DFT results

Crystal	Symmetry	Case	Theory	Volume [Å³/atom]	measured
Ca<sub>2</sub>In	P-62m, hexagonal	-	DFT-PBEsol	32	Ca2In (Pnma): volume 32.53 Å³/atom (diffraction)
ZrMoSi	Pnma	-	DFT-PBEsol	17	-
Sc5InN6	P4/mmm	-1% biaxial strain in the (001) plane	PET-MAD-S 1.6 (machine-learned potential)	11	-
Lu<sub>3</sub>Se<sub>2</sub>S	Immm, orthorhombic	-	DFT-PBEsol	21	-
TiWNiSi<sub>3</sub>	Amm2, orthorhombic	-	DFT-PBEsol	13	-
Cs<sub>4</sub>NaLiB<sub>2</sub>P<sub>4</sub>	Cm, monoclinic	-	DFT (r2SCAN)	31	-
Ni<sub>7</sub>CoIn<sub>4</sub>	P-6m2, hexagonal	-	MACE-MPA-0 (machine-learned potential)	14	-
Hf<sub>3</sub>ZrSb<sub>2</sub>As<sub>2</sub>	P-3m1, trigonal	biaxially strained by +3% in the (10-10) plane	DFT-PBEsol	22	-
Ag	Im-3m	-	GFN1-xTB (tight binding)	19	Ag (Fm-3m): volume 17.05 Å³/atom (293 K, diffraction)
InGa<sub>4</sub>P<sub>2</sub>As<sub>3</sub>	Imm2, orthorhombic	uniaxial [010] strain of -2%	hybrid DFT (HSE06)	23	-
Al4SiO8	C2/m	-3.6% biaxial strain in the (001) plane	DFT-PBEsol	9	-
Y<sub>7</sub>Ir<sub>2</sub>Te<sub>2</sub>	Imm2, orthorhombic	biaxially strained by +0.5% in the (010) plane	PET-OMAD-S (machine-learned potential)	26	-
TiMo<sub>2</sub>S<sub>8</sub>	C2/m, monoclinic	-	rev-vdW-DF2	21	-
Sr<sub>2</sub>AgO<sub>2</sub>I	R-3m, rhombohedral	-	SOGGA	24	-
SrAg<sub>2</sub>Sn<sub>2</sub>	P4/nmm, tetragonal	-	PET-MAD-S 1.6 (machine-learned potential)	26	SrAg2Sn2 (I4/mmm): volume 25.58 Å³/atom (diffraction)
NiAg2Cu5	Pmmm	-	DFT-PBEsol	13	-
Cs<sub>2</sub>PbCrCl<sub>6</sub>	Fm-3m, cubic	spin-restricted	DFT (r2SCAN)	29	-
Ti<sub>3</sub>Rh<sub>2</sub>Cu<sub>2</sub>Al	Pmm2, orthorhombic	-	DFT-PBEsol	14	-
HgPbTe<sub>2</sub>	P-4m2, tetragonal	-	DFT-PBEsol	40	-
Sr<sub>2</sub>MnN<sub>2</sub>O<sub>8</sub>	C2/m, monoclinic	-	MACE-MPA-0 (machine-learned potential)	14	-
NaBiTi<sub>2</sub>O<sub>6</sub>	P4mm, tetragonal	-	MACE-MPA-0 (machine-learned potential)	14	-
CS<sub>2</sub>	Pa-3, cubic	-	r²SCAN+rVV10	26	-
Zn6S5Te	C2	-	PET-OMat-S+D3(BJ) (machine-learned potential)	21	-
Fe<sub>2</sub>I<sub>5</sub>Br	Cm, monoclinic	-	r²SCAN+rVV10	34	-
Cu<sub>3</sub>NO<sub>3</sub>Se	R3c, rhombohedral	-	DFT-PBEsol	13	-
Ba<sub>4</sub>Pt<sub>2</sub>AuZn	P-6m2, hexagonal	-	vdW-DF3-opt1	37	-
LaAg<sub>2</sub>Al<sub>2</sub>	I4/mmm, tetragonal	-	DFT-PBEsol	21	-
Hf<sub>3</sub>Bi<sub>2</sub>Sb	Cmcm, orthorhombic	-	MACE-MPA-0 (machine-learned potential)	24	-
Sc6Ru3Pd2	Immm	-	DFT (LDA)	17	-
Al<sub>5</sub>Zn	Pmma, orthorhombic	-	HSE12s	16	-
HfTa<sub>2</sub>VO<sub>8</sub>	C222, orthorhombic	-	PET-OMat-S (machine-learned potential)	13	-
TiV<sub>3</sub>Si<sub>2</sub>C<sub>6</sub>	P3m1, trigonal	-	DFT (r2SCAN)	11	-